Experiment gives Li2BeH4 (P21/c) a volume of 8.76 Å³/atom (293 K, diffraction). With DFT-r2SCAN, we obtain for lithium tetrahydridoberyllate (Li2BeH4) (space group P21/c) a cell volume per atom of 8.4 A^3/atom.